Calculated properties

Measurements on BN (hexagonal (h-BN), P63/mmc) find a smallest direct gap of 6.4 eV (film, 300 K, photocurrent spectroscopy). Within PBEsol, hexagonal BN is found to have a calculated min. direct gap of 3.465 eV.

Ta$_{2}$CS (Amm2) ((001) biaxial strain, ε = +2.4%) was studied in PBEsol (remark: doubtful: the average over energy may be far from the value at the Fermi level itself, and can even change the other way), where its D(E) averaged from about 0.4 eV below to about 0.4 eV above E$_{F}$ equals 0.320 states/eV per atom.

When ZrSiTe (P4/nmm) is measured, a = 3.69, c = 9.56 Å (PbFCl type, X-ray diffraction) and the density is 6.309 g/cm³ (tetragonal, X-ray density from lattice parameters). Within PBE+D3(BJ), ZrSiTe (P4/nmm) is found to have an a-axis length of 3.692 Å, a c lattice constant of 9.046 Å, a D$_{calc}$ of 6.652 g/cc, a nearest-neighbor distance averaged over all atoms of 2.765 Å, a shortest bond length from Si to its first coordination sphere of 2.610 Å and a distance from Si to its farthest first-shell neighbor of 2.797 Å.

3R-CaSi$_{2}$ ((0001) biaxial strain, ε = +2.4%) was studied in PBE, where its D(E) averaged from about 0.2 eV below to about 0.2 eV above E$_{F}$ equals 0.239 states/eV per atom, its ⟨v$_{F}$⟩ equals 4.160 10⁵ m/s, its E$_{strain}$ equals 11.91 meV per atom and its direction-averaged in-plane stress σ$_{ip}$ (positive for tension) equals 3.383 GPa.

A free-standing 2D crystal of NbMo₂ReS₈ (strained +2% along both in-plane axes) was studied in PBEsol (remark: doubtful), where its electron band mass equals 0.55 m_0.

Within HSE06@PBE, WMoSTe$_{3}$ (P3m1) ([1-100] axis strained by +2%, remaining dimensions unchanged) is found to have a calculated E$_{gap}$ of 0.71 eV.

SnSSe (C2/m) (uniaxial [010] strain of -2%) was studied in PET-OMat-S+D3(BJ) (machine-learned potential), where its E$_{strain}$ equals 2.989 meV per atom and its uniaxial stress (tension positive) equals -2.042 GPa.

In experiments on unstrained GeO2 (rutile, P42/mnm), the band gap is 4.68 eV. rutile GeO$_{2}$ (P4$_{2}$/mnm) ((001) biaxial strain, ε = +1.5%) was studied in rSCAN, where its calculated E$_{gap}$ equals 1.64 eV.

HfZr$_{2}$TiO$_{8}$ (I-42m) was studied in r2SCAN, where its directional harmonic mean hole mass ⟨1/m$_{h}$*⟩⁻¹ equals 1.667 m_0.

Experimentally, unstrained CsPbBr1.5Cl1.5 (alloy, Pnma) has a band gap of 2.72 eV. Within HSE06@PBE, Cs2Pb2Cl3Br3 (P-4m2) (+2% biaxial strain in the (001) plane) is found to have a calculated E$_{gap}$ of 2.30 eV.

Within PBE+D3(BJ), MgZnNBr (R3m) (under 1.5 GPa pressure) is found to have a directional harmonic mean hole mass ⟨1/m$_{h}$*⟩⁻¹ of 0.676 m_0.

TlGaSeTe (P3m1) was studied in PBE+D3(BJ), where its D$_{calc}$ equals 6.653 g/cc, its nearest-neighbor distance averaged over all atoms equals 2.672 Å, its a-axis length equals 4.111 Å, its c lattice constant equals 16.40 Å and its ⟨d$_{NN}$⟩ (Tl site, 4-fold coordination) equals 2.817 Å.

Within PBE, FeCoSn$_{2}$ (P6/mmm) ((0001) biaxial strain, ε = +1.2%) is found to have an ε$_{⊥}$ (normal to the (0001) plane) of -0.553 %.

Within SevenNet-l3i5 (machine-learned potential), NaLaRu2O6 (P4/mmm) is found to have a lowest optical-branch frequency at the BZ center (negative for an imaginary mode) of -74.87 cm^-1.

Within PBE+U, Sr2Ca2Mn3F14 (P-62m) is found to have a V/N of 13.8 A^3/atom.

Within MACE-MPA-0 (machine-learned potential), Fe2Co2PtNi (P4mm) (+2.4% biaxial strain in the (001) plane) is found to have a V/N of 12.4 A^3/atom.

Within PBE+D3(BJ), SnZrGe$_{2}$Se$_{8}$ (Pmm2) (under 8 GPa pressure) is found to have an a-axis length of 3.540 Å, a lattice parameter b of 5.127 Å, a c lattice constant of 13.72 Å, a D$_{calc}$ of 6.583 g/cc, a nearest-neighbor distance averaged over all atoms of 2.555 Å and a shortest bond length from Se to its first coordination sphere of 2.455 Å.

CuInAl4S8 (R3m) (-0.5% biaxial strain in the (11-20) plane) was studied in PBE, where its a-axis length equals 7.154 Å, its c lattice constant equals 17.69 Å, its D$_{calc}$ equals 3.433 g/cc, its nearest-neighbor distance averaged over all atoms equals 2.339 Å, its shortest bond length from Al to its first coordination sphere equals 2.310 Å and its distance from Al to its farthest first-shell neighbor equals 2.562 Å.

A sheet of MoO$_{3}$ was studied in PBE+SOC, where its electron band mass equals 0.57 m_0.

ZrNi$_{6}$Si$_{6}$ (P6/mmm) was studied in GFN1-xTB (tight binding), where its V/N equals 14.2 A^3/atom.

Within r2SCAN+D3(BJ), AlB7P8 (Pmm2) (at 1 GPa) is found to have an a-axis length of 3.264 Å, a lattice parameter b of 14.08 Å, a c lattice constant of 5.743 Å, a D$_{calc}$ of 2.204 g/cc, a nearest-neighbor distance averaged over all atoms of 1.876 Å and a shortest bond length from B to its first coordination sphere of 1.728 Å.

ordered In$_{0.5}$Ga$_{0.5}$N (P-4m2) was studied in LDA, where its directional harmonic mean hole mass ⟨1/m$_{h}$*⟩⁻¹ equals 0.168 m_0.

Ga2Al3BN6 (P3m1) was studied in PBEsol, where its electron band mass equals 0.28 m_0.

Within PBE, Ag$_{2}$CuNbO$_{4}$ (P-6m2) (fixed Na$_{2}$CuNbO$_{4}$ cell) (remark: doubtful) is found to have a D(E) averaged from about 0.2 eV below to about 0.2 eV above E$_{F}$ of 0.280 states/eV per atom.